{"formula": "AgIn", "sg": "P3m1, no. 156", "case": "+2.4% isotropic strain within the (0001) plane", "xc": "r2SCAN meta-GGA", "volume per atom [A^3/atom]": 21.5}
{"formula": "SnGe2SiO8", "sg": "C2", "xc": "DFT (PBEsol)", "volume per atom [A^3/atom]": 15.3}
{"formula": "In2Ga", "sg": "Cmmm", "xc": "DFT-LDA", "volume per atom [A^3/atom]": 22.4}
{"formula": "SrZn2Sb2", "sg": "P-3m1, no. 164", "xc": "r2SCAN meta-GGA", "N(E) within ~0.2 eV of EF [states/eV per atom]": 0.019}
{"formula": "VNbS2Se2", "sg": "P3m1, no. 156", "case": "keeping the MoNbS2Se2 lattice", "xc": "r2SCAN+D3(BJ)-ATM", "N(E) within ~0.2 eV of EF [states/eV per atom]": 0.458, "electron spin polarization in an energy window around EF [%]": 8.61, "largest local spin magnetic moment μ_spin [μB]": 0.946}
{"formula": "NaLaZr2O6", "sg": "Cmmm, no. 65", "xc": "revPBE", "volume per atom [A^3/atom]": 14.2}
{"formula": "AlN", "sg": "F-43m, no. 216", "case": "3 GPa", "xc": "r2SCAN meta-GGA", "enthalpy referenced to the hexagonal wurtzite (WZ) structure [meV per atom]": 24.52}
{"formula": "cubic diamond (C)", "case": "1.5 GPa", "xc": "DFT-LDA", "average ε∞": 5.753, "long-wavelength refractive index n∞ averaged over polarisation directions": 2.399, "refractive index difference ne − no": 0.000, "experimental value": "C (diamond, Fd-3m) at ambient pressure: electronic permittivity = 5.7 (square of refractive index), refractive index = 2.417 (average index); C (graphite, P63/mmc) at ambient pressure: size of the birefringence = 0.5 (single crystal)"}
{"formula": "GeSi2N4", "sg": "Pm, no. 6", "case": "+1.5% isotropic strain within the (001) plane", "xc": "GFN1-xTB (tight binding)", "computed min. direct gap [eV]": 3.887}
{"formula": "HfTi3O8", "sg": "P2, no. 3", "case": "[001] axis strained by +2%, remaining dimensions unchanged", "xc": "GFN1-xTB (tight binding)", "energy relative to the unstrained structure [meV per atom]": 3.011, "axial stress under uniaxial loading (tensile positive) [GPa]": 4.837}
{"formula": "cubic SnTiO3", "sg": "Pm-3m", "xc": "DFT-LDA", "remark": "without LO-TO splitting", "highest Γ-point phonon frequency [cm^-1]": 524, "experimental value": "SnTiO3 (R-3): highest zone-centre phonon = 706 cm⁻¹ (powder, 300 K, Raman)"}
{"formula": "Ta7NbC2N2", "sg": "Pm", "case": "-3.6% biaxial strain in the (010) plane", "xc": "DFT-LDA", "N(E) within ~0.4 eV of EF [states/eV per atom]": 0.354}
{"formula": "2H-CuGaO2", "sg": "P63/mmc, no. 194", "xc": "DFT (PBE)", "crystal density [g/cc]": 6.000, "mean NN distance [Å]": 1.910, "a-axis length [Å]": 3.022, "c lattice constant [Å]": 11.57, "average distance from the Cu site to its 2 nearest neighbors [Å]": 1.873, "experimental value": "CuGaO2 (R-3m): density = 6.034 g/cm³ (X-ray)"}
{"formula": "Si2As2O", "sg": "Cmc21", "xc": "DFT (PBE)", "remark": "without LO-TO splitting", "highest Γ-point phonon frequency [cm^-1]": 836}
{"formula": "In3GaTe2Se2", "sg": "F222", "case": "-1% uniaxial strain along [001]", "xc": "r2SCAN meta-GGA", "computed min. direct gap [eV]": 0.293}
{"formula": "ScIn2N3", "sg": "Cmc21, no. 36", "case": "-1% [001] uniaxial strain", "xc": "r2SCAN meta-GGA", "energy relative to the unstrained structure [meV per atom]": 0.593, "axial stress under uniaxial loading (tensile positive) [GPa]": -1.156}